First-principles data

When F$_{8}$LaNa$_{2}$Y in #119 is calculated with r²SCAN + spin-orbit coupling, the r2SCAN gap with SOC is 7.40 eV. We ran r²SCAN + spin-orbit coupling on Ba2CaCrO6 in Fm-3m and found that its r2SCAN gap with SOC is 0.72 eV. When BiIn$_{3}$Te$_{6}$ in #11 is calculated with r²SCAN + spin-orbit coupling, the r2SCAN gap with SOC is 0.00 eV. We ran r²SCAN + spin-orbit coupling on La$_{2}$N$_{4}$NaPa in #42 and found that its r2SCAN gap with SOC is 0.44 eV. When CaMgO$_{4}$Sn in #74 is calculated with r²SCAN + spin-orbit coupling, the r2SCAN gap with SOC is 3.19 eV. When In2GaAlS6 in C2/c is calculated with r²SCAN + spin-orbit coupling, the r2SCAN gap with SOC is 1.74 eV. When perovskite LaO$_{3}$Rh is calculated with r²SCAN + spin-orbit coupling, the r2SCAN gap with SOC is 0.83 eV. In the lab, LaO3Rh (Pnma) shows a band gap of 1.35 eV. When I$_{2}$K$_{4}$S in #139 is calculated with r²SCAN + spin-orbit coupling, the r2SCAN gap with SOC is 1.98 eV. When MoN$_{4}$Sr$_{3}$ in #61 is calculated with r²SCAN + spin-orbit coupling, the r2SCAN gap with SOC is 2.60 eV. We ran r²SCAN + spin-orbit coupling on CsK2TaO4 in I-42m and found that its r2SCAN gap with SOC is 4.42 eV. When C$_{7}$H$_{16}$N$_{2}$O$_{4}$ in #4 is calculated with r²SCAN + spin-orbit coupling, the r2SCAN gap with SOC is 5.01 eV. We ran r²SCAN + spin-orbit coupling on Rb2CaHf3O8 in R3m and found that its r2SCAN gap with SOC is 4.53 eV. When ClHgLiO in #51 is calculated with r²SCAN + spin-orbit coupling, the r2SCAN gap with SOC is 2.25 eV. When C7H8AgN3O4 in P-1 is calculated with r²SCAN + spin-orbit coupling, the r2SCAN gap with SOC is 1.65 eV. We ran r²SCAN + spin-orbit coupling on Rb2NaInCl6 in Fm-3m and found that its r2SCAN gap with SOC is 3.85 eV. When N$_{2}$SiSr in #33 is calculated with r²SCAN + spin-orbit coupling, the r2SCAN gap with SOC is 3.55 eV. Measurements on N2SiSr (P21/c) find an optical gap of 4.2 eV (roughly, at an unstated temperature). When BiNaO$_{8}$SW in #82 is calculated with r²SCAN + spin-orbit coupling, the r2SCAN gap with SOC is 3.35 eV. We ran r²SCAN + spin-orbit coupling on Cl$_{8}$In$_{2}$Mg$_{3}$ in #12 and found that its r2SCAN gap with SOC is 3.77 eV. When BCs$_{3}$O$_{12}$Se$_{3}$ in #14 is calculated with r²SCAN + spin-orbit coupling, the r2SCAN gap with SOC is 4.23 eV. We ran r²SCAN + spin-orbit coupling on Cr$_{4}$Cs$_{2}$O$_{13}$ in #14 and found that its r2SCAN gap with SOC is 2.05 eV. We ran r²SCAN + spin-orbit coupling on C$_{2}$H$_{5}$KN$_{3}$O$_{4}$PS in #2 and found that its r2SCAN gap with SOC is 4.25 eV. When C$_{15}$H$_{14}$N$_{4}$O$_{5}$ in #2 is calculated with r²SCAN + spin-orbit coupling, the r2SCAN gap with SOC is 2.64 eV. We ran r²SCAN + spin-orbit coupling on Rb2MgHf2Se6 in C2/m and found that its r2SCAN gap with SOC is 1.57 eV. When Bi$_{2}$Pb$_{2}$STe$_{4}$ in #164 is calculated with r²SCAN + spin-orbit coupling, the r2SCAN gap with SOC is 0.08 eV. We ran r²SCAN + spin-orbit coupling on Se$_{4}$SiTl$_{2}$Zn in #121 and found that its r2SCAN gap with SOC is 0.60 eV. When Ag2 As1 Rb1 S4 in I222, No. 23 is calculated with r²SCAN + spin-orbit coupling, the r2SCAN gap with SOC is 0.96 eV. We ran r²SCAN + spin-orbit coupling on pyrite-type MgSe$_{2}$ and found that its r2SCAN gap with SOC is 2.07 eV. When CuRbTe in #187 is calculated with r²SCAN + spin-orbit coupling, the r2SCAN gap with SOC is 0.83 eV. When HgGa2Se2 in R-3m is calculated with r²SCAN + spin-orbit coupling, the r2SCAN gap with SOC is 1.41 eV. When O$_{2}$Sb$_{2}$Se in #139 is calculated with r²SCAN + spin-orbit coupling, the r2SCAN gap with SOC is 0.24 eV. When C$_{24}$H$_{30}$N$_{2}$O$_{6}$ in #1 is calculated with r²SCAN + spin-orbit coupling, the r2SCAN gap with SOC is 3.23 eV. We ran r²SCAN + spin-orbit coupling on BO$_{3}$Sb in #14 and found that its r2SCAN gap with SOC is 3.59 eV.